Simulation summary

At the HSE06@PBE level, a sheet of Ga4N3Cl3 [Cm] (1 layer) shows a calculated smallest direct gap of 3.567 eV. According to WC, the (110) surface of ordered KBr0.5I0.5 [P4/mmm, #123] (5.9 Å thick layer) has a surface energy of 0.16 J/m2. According to PW91, Mg on the Li site (site 4 of 4) in lithium zirconium titanium oxide (Li4ZrTiO6) [C2, #5] (25% Mg doping) has a calculated widest gap near the Fermi level of 3.369 eV and a calculated gap between filled and empty levels of 0.000 eV. According to rSCAN, the (0001) surface of hexagonal close-packed lithium (10.2 Å thick layer) has a work function of 3.41 eV. In experiments on Li (phase not stated), the work function is 2.9 eV (polycrystal, not well substantiated, field emission). According to DFT (LDA), In3GaP4 [P-43m] has a transverse speed of sound in a polycrystal of 2.828 km/s and an elastic Debye temperature of 327.5 K. According to DFT (LDA), the (10-10) surface of wurtzite InN [P63mc] (9.2 Å film) has an electron affinity of 5.13 eV. Experiment gives InN (P63mc) an electron affinity of 5.7 eV. According to DFT (LDA), a neutral Al-site vacancy in ordered Sc0.5Al0.5N [R3m, #160] (supercell size: 28 atoms, reference: pure elements) (remark: doubtful: it includes the strain energy of another functional's geometry) has a formation energy of 9.11 eV. According to DFT-PBEsol, the (001) surface of MnAu2 intermetallic [I4/mmm, #139] (4.3 Å thick layer) has a work function of 4.84 eV. According to DFT-PBEsol, the (11-20) surface of zirconium tantalum niobium nitride (ZrTaNb2N4) [P3m1, #156] (7.5 Å thick layer) has a density of states within about 0.2 eV of the Fermi level of 0.628 states/eV per atom. According to hybrid DFT (HSE06), Hg5Se4Te [I-4m2] has a calculated band gap of 0.00 eV. At the DFT (LDA) level, BiSbTe3 [R3m, #160] shows a formation energy of -0.16 eV/atom. According to PET-OMat-S (machine-learned potential), the (11-20) surface of ScCoTeSe [P3m1, #156] (3.7 Å thick layer) has a surface energy of 0.28 J/m2. At the DFT-PBEsol level, a (10-10) film of Li3LaBi2 (about 12 Å thick) shows an electron affinity of 3.71 eV. According to DFT (LDA), a sheet of BN [P-6m2] (2 layers) has a calculated band gap of 4.29 eV. Experimentally, BN (P-6m2) has an optical gap of 5.83 eV (film, 1 layer, UV-vis absorption). According to SevenNet-l3i5+D3(BJ) (machine-learned potential), S on the As site (next to 3 Ga and 1 In) in In3Ga4P5As2 [Cm, #8] (1/4 substitution) has a substitution energy of -0.65 eV. At the PET-OMAD-S (machine-learned potential) level, scandium indium aluminum nitride (Sc4InAl3N8) [P2/m, #10] shows a shear modulus (Hill average) of 149.9 GPa and a Young's modulus (Hill average) of 359.5 GPa. At the DFT-PBEsol level, scandium gallium oxide (ScGaO3) [R32, #155] shows a volume of 10.7 Å³/atom. According to DFT-PBEsol, HfZrTiN3 [Imm2] has a volume of 10.9 Å³/atom. According to DFT-PBEsol, Ga on the Ge site in ordered Ge0.125Si0.875 [R3, #146] (1/4 substitution) has a substitution energy of 0.18 eV. At the DFT-PBE level, the (11-20) surface of 2H delafossite copper gallium oxide (6.0 Å thick layer) shows an ionization energy of 4.98 eV. According to DFT-PBE, a nanosheet of ordered Al0.5Ga0.5Se (remark: doubtful) has an ionization energy of 5.78 eV. At the DFT-PBE level, Se on the S site in ordered PbTe0.5S0.5 [R-3m, #166] (-1.5% (0001) biaxial strain ({111} of the parent cubic lattice), 1 out of 7 replaced) shows a substitution energy of -0.02 eV. At the SCAN level, Bi4O4TeSe [Cmmm, #65] (remark: doubtful: it includes the strain energy of another functional's geometry) shows an energy of mixing from Bi2O2Se and Bi2O2Te in the I4/mmm structure of 7.676 meV/atom. At the DFT (r2SCAN) level, the (0001) surface of lutetium oxyfluoride [R-3m, #166] (12.4 Å thick layer) shows a mean distance to the nearest neighbour of 2.261 Å, a distance between the film's outermost nuclei of 10.72 Å and a shortest distance between two atoms of 2.222 Å.